First-principles data

crystal; space group; expt.; theory; volume per atom [A^3/atom]
Li2LaPuO2Se2; P4mm; -; r²SCAN; 18.5
C10H10N4; P21212; volume 9.58 Å³/atom (300 K, diffraction); r2SCAN+rVV10; 8.7
Ta-V-W compound TaV4W; F-43m; -; r²SCAN; 14.5
rubidium iron chromium telluride RbFeCrTe3; P21/m; -; r2SCAN+rVV10; 29.9
Ba-Cu-Ag compound BaCu2Ag; R-3m; -; r²SCAN; 23.5
gold indium tin antimonide Au4In3Sn2Sb; P3m1; -; r²SCAN; 23.9
Y2PoO2; I4/mmm; -; r²SCAN; 19.9
Cu-Zn-In compound Cu4Zn8In; I4/mmm; -; r²SCAN; 14.1
rubidium cobalt protactinium oxide Rb2Co2PaO6; Cm; -; r2SCAN+U; 17.6
bismuth aluminum selenide BiAlSe3; Ama2; -; r2SCAN+rVV10; 29.2
zirconium palladium antimonide ZrPdSb; Pnma; volume 19.17 Å³/atom (diffraction); r²SCAN; 19.7
BaEu2ZnO5; Pnma; volume 14.48 Å³/atom (diffraction); r²SCAN; 14.5
protactinium neptunium oxide PaNp2O6; Immm; -; r²SCAN; 13.5
scandium magnesium tin nitride Sc2MgSnN; P4/mmm; -; r²SCAN; 17.2
strontium platinum germanide Sr3Pt4Ge2; C2/m; -; r²SCAN; 23.3
barium cerium cadmium sulfide Ba2CeCdS5; Cmc21; -; r2SCAN+rVV10; 26.7